We ran r²SCAN on Hf3GeO8 (I-42m, #121) and found that its formation enthalpy is -3.3 eV atom⁻¹. When π-GdBO3 (C2/c, #15) is calculated with r²SCAN (remark: the magnetic order is undecided), the maximum magnetic moment on an individual atom is 6.87 μB, the magnetisation μ0M is 0.00 T and the energy by which FM order is favored over the best competing order is -2 meV per magnetic atom. Experiment gives GdBO3 (C2/c) a saturation moment per atom of 1.32 μB (powder, 2 K, magnetisation saturated in 9 T). When LiAgGa2O4 (0 0 1) (Pc, #7) is calculated with r²SCAN, the specific surface energy is 1.2 J/m^2. When Sc2Hf5N8 (I4/mmm, #139) is calculated with r²SCAN, the formation enthalpy is -2.0 eV atom⁻¹. When wurtzite-derived Mg2SbN3 is calculated with r2SCAN+rVV10, the average volume per atom is 13 Å^3/atom. We ran r²SCAN on La2AlRhO6 (P21/m) and found that its formation enthalpy is -3.0 eV atom⁻¹. We ran PBEsol on NaZrTi4NbSi10As2 (Amm2, #38) and found that its magnetic moment is 0.0 μB per atom. When Ba5Nb16O23F2 (I4/mmm, #139) is calculated with r²SCAN, the mass density is 6.82 g/cm3, the energy above the convex hull of competing phases is 43 meV per atom, the cohesive energy is 6.60 eV atom⁻¹ and the electronic DOS g(EF) is 0.21 per eV per atom.